First-principles data

crystal; symmetry; case; method; remark; result; lab value
Tl3GeF7; P4/mbm; -0.8% (001) biaxial strain; r²SCAN; -; computed Eg^dir 3.934 eV; -
Pb3PSb; P2; P2 order; PBE; doubtful: it includes the strain energy of another functional's geometry; energy relative to the Pmm2 ordering 11.27 meV/atom; -
Ta5C6; P63/mcm; -; SevenNet-0 (machine-learned potential); -; C44 126.4 GPa; -
AuAgIn2Sn6; C2; -; PBEsol; -; average distance from the Ag site to its 8 nearest neighbors 2.863 Å; -
ordered Ba0.5Ca0.5ZrO3; Amm2; -; r²SCAN; -; "mass density 5.220 g/cm³; mean nearest-neighbor separation 2.157 Å; lattice constant a 8.293 Å; unit-cell edge length b 5.860 Å; lattice parameter c 5.968 Å; average distance from the Zr site to its 6 nearest neighbors 2.092 Å"; -
wurtzite SiC; -; -; HSE06@PBE; -; computed Eg^dir 5.044 eV; SiC (3C, F-43m): smallest direct gap 6.0 eV (298 K)
Ti3PtSi4; Pm; +1.5% (010) biaxial strain; PET-OMAD-S (machine-learned potential); -; "elastic strain energy 4.541 meV/atom; average in-plane stress (tensile positive) 2.876 GPa"; -
GeSe2; -; sheet; HSE06; -; computed band gap 0.60 eV; -
hexagonal WS2; -; -; r2SCAN+rVV10; -; computed Eg^dir 1.898 eV; smallest direct gap 1.97 eV (roughly, as the A exciton's energy, at an unstated temperature, by spectroscopic ellipsometry, on exfoliated multilayer flakes)
ordered AlAs0.625Sb0.375; Cm; -; r²SCAN; -; me* 0.13 m₀; -
TbRhSi3; I4mm; +1.5% (001) biaxial strain; PBEsol; -; computed band gap 0.00 eV; -
ZrVSi2; Pmn2_1; sheared by +5.4% between the [001] and [010] axes; PET-OMAD-S (machine-learned potential); -; "elastic strain energy 16.42 meV/atom; shear component of the stress tensor 6.375 GPa"; -
m-ZrO2; -; -0.75% (010) biaxial strain; rigid-ion Morse (force field); -; cell volume per atom 11.7 Å³ per atom; unstrained ZrO2 (P21/c): volume 11.73 Å³/atom (298 K, diffraction)
TaTi2C2N; P-3m1; -; PET-OMAD-S (machine-learned potential); -; formation enthalpy -1.25 eV per atom; -
B6N5P; P-6m2; 2 GPa; r2SCAN+D3(BJ); -; (V − V0)/V0 -4.934 %; -
ScAsO4; I41/a; -; PBEsol; doubtful; hole eff. mass (directional harmonic avg.) 1.548 m₀; -
Zn2SnO4; Pbam; +1% (001) biaxial strain; PBE; -; "elastic strain energy 1.597 meV/atom; average in-plane stress (tensile positive) 2.342 GPa"; -
AuCu2; P-3m1; ε_[0001] = -3%, uniaxial; PW91+SOC; -; "DOS within ~0.2 eV of EF 0.284 states/eV per atom; Fermi velocity averaged over the Fermi surface 10.50 10⁵ m/s"; -
Cs3TaO8; I-42m; -; r²SCAN; -; formation enthalpy -1.61 eV per atom; -
zinc-blende SiGe; F-43m; +1.6% biaxial strain in the (110) plane; GW (G₀W₀@PBE); -; computed band gap 0.88 eV; Si0.5Ge0.5 (alloy, amorphous): optical gap 1.45 eV (film, hydrogenated a-Si,Ge:H, about 50 at.% Ge, glow discharge, Tauc plot)
SnO; -; 2D sheet, uniaxial strain εxx = +1%, x ∥ shortest lattice vector; PBE; -; "elastic strain energy 0.010 meV/atom; uniaxial stress as force per unit width (positive for tension) -0.037 N/m"; -
Al3As2Sb; Cm; +1% (001) biaxial strain; r²SCAN; doubtful; hole eff. mass (directional harmonic avg.) 0.265 m₀; -
Ni2CuZn3; P4/mmm; -1% (110) biaxial strain; RPBE; -; computed band gap 0.00 eV; -
VNi2; I4/mmm; using the TaNi2 cell parameters; rSCAN; -; computed band gap 0.00 eV; -